First-principles data

CoNi6Sb (P4/mmm); GGA-PBEsol; unit-cell parameter a: 3.596 Å; c: 7.090 Å
lanthanum tin oxide La2Sn2O7 (Fd-3m, No. 227), H substituting for O (next to 4 La), 1 in 28; r²SCAN; unit-cell parameter a: 10.73 Å; average bond length at the dopant site (4 nearest neighbors): 2.335 Å; volume change per atom: -0.054 %
AgCuIn2Sn2S8 (Imm2); GGA-PBEsol; unit-cell parameter a: 7.485 Å; unit-cell parameter b: 7.513 Å; c: 10.59 Å
cubic K2SiH6, Cl substituting for H, 1 in 24; r²SCAN; unit-cell parameter a: 7.913 Å; mean dopant–nearest-neighbour distance: 2.485 Å; volume change per atom: 6.595 %
SrPd4Ag intermetallic (F-43m, No. 216); r²SCAN; unit-cell parameter a: 7.620 Å
BaH2TeO2F4 (Pmn21, No. 31); HSE; unit-cell parameter a: 8.341 Å; unit-cell parameter b: 7.136 Å; c: 4.720 Å; vs experiment: a = 7.501, b = 8.652, c = 4.214 Å (300 K, X-ray diffraction, on the paper's own axes)
magnesium indium selenide MgIn2Se4 (P-42m, No. 111), Br substituting for Se, 1 in 16; r²SCAN; unit-cell parameter a: 5.906 Å; c: 5.892 Å; average bond length at the dopant site (3 nearest neighbors): 2.785 Å; volume change per atom: 2.238 %
alpha-NiMoO4 (C2/m, No. 12), Se substituting for Mo (site 2 of 2), 1 in 4; r²SCAN; unit-cell parameter a: 10.01 Å; unit-cell parameter b: 9.121 Å; c: 6.930 Å; average bond length at the dopant site (4 nearest neighbors): 1.659 Å; volume change per atom: 3.929 %
cobalt hafnium germanide Co2Hf3Ge4 (C2/m, No. 12), Ga substituting for Ge (3-fold site), 1 in 16; r²SCAN (remark: doubtful: the cells may be in different spin or electronic states, so their differences needn't come from the stated change); unit-cell parameter a: 9.909 Å; unit-cell parameter b: 4.041 Å; c: 7.634 Å; average bond length at the dopant site (3 nearest neighbors): 2.367 Å; volume change per atom: 0.537 %
In3Ga2P4As (Cm, No. 8), Sn substituting for Ga (site 2 of 2), 1 in 6; r²SCAN; unit-cell parameter a: 13.56 Å; unit-cell parameter b: 4.121 Å; c: 10.06 Å; average bond length at the dopant site (4 nearest neighbors): 2.571 Å; volume change per atom: 2.781 %
fluorite-type PtIn2, Hf substituting for In, 1 in 16; r²SCAN; unit-cell parameter a: 6.409 Å; average bond length at the dopant site (4 nearest neighbors): 2.687 Å; volume change per atom: 0.243 %
strontium platinum hydride Sr2PtH4 (I4/mmm, No. 139); r²SCAN; unit-cell parameter a: 3.829 Å; c: 14.01 Å
Ag2CuAsO4 (P1, No. 1); r²SCAN; unit-cell parameter a: 4.999 Å; unit-cell parameter b: 5.059 Å; c: 5.292 Å
Sc6InAl5 intermetallic (C2/m, No. 12); r²SCAN; unit-cell parameter a: 8.342 Å; unit-cell parameter b: 14.43 Å; c: 4.814 Å
silver aluminum sulfide AgAlS2 (R-3m, No. 166), Cu substituting for Ag, 25% Cu; HSE; unit-cell parameter a: 3.542 Å; c: 21.53 Å; average bond length at the dopant site (2 nearest neighbors): 2.216 Å; volume change per atom: -1.366 %
ε-Fe5Al8, Sn substituting for Al (11-fold site), 1 in 16; r²SCAN; unit-cell parameter a: 8.854 Å; average bond length at the dopant site (11 nearest neighbors): 2.739 Å; volume change per atom: 2.688 %
V2Nb3Ta2C7 (R3m), N substituting for C (site 5 of 7), 4.76% N; r²SCAN; unit-cell parameter a: 3.114 Å; c: 52.99 Å; average bond length at the dopant site (6 nearest neighbors): 2.275 Å; volume change per atom: 0.196 %
GaAl2P3 (P3m1); r²SCAN; unit-cell parameter a: 3.859 Å; c: 19.05 Å
lithium platinum fluoride Li2PtF6 (P42/mnm, No. 136); GGA-PBEsol; unit-cell parameter a: 4.647 Å; c: 9.175 Å; ρ: 5.414 g/cc; average nearest-neighbor distance: 1.960 Å; smallest interatomic separation: 1.944 Å; vs experiment: a = 4.65, c = 9.14 Å (trirutile); Li2PtF6 (Na2SnF6 type, P21/c): density = 5.33 g/cm³ (direct density measurement)
magnesium zinc oxide Mg3ZnO4 (P-43m, No. 215); r²SCAN; unit-cell parameter a: 4.556 Å
magnesium thallium zinc fluoride MgTl2ZnF6 (P4/mmm, No. 123); HSE; unit-cell parameter a: 5.849 Å; c: 4.134 Å
Y6GeTe3Se2 (C2/m), Cl substituting for Te (site 1 of 2), 1 in 9; r²SCAN; unit-cell parameter a: 7.257 Å; unit-cell parameter b: 12.55 Å; c: 7.454 Å; average bond length at the dopant site (6 nearest neighbors): 3.171 Å; volume change per atom: -0.817 %
gold gallium antimonide Au8Ga2Sb (C2/m, No. 12); GGA-PBEsol; unit-cell parameter a: 16.16 Å; unit-cell parameter b: 3.835 Å; c: 6.550 Å; ρ: 15.60 g/cc; average nearest-neighbor distance: 2.710 Å; lattice angle β of the conventional cell: 105.5 °
CaLaY2Ru intermetallic (P4/mmm, No. 123); r²SCAN; unit-cell parameter a: 5.513 Å; c: 5.541 Å